Simulation summary

Task: estimate the r2SCAN+rVV10 result for NaSe in P63/mmc.
Answer: formation energy -1.00 eV/atom
As measured, it has a formation enthalpy of -193.9 kJ/mol (reaction calorimetry in liquid ammonia).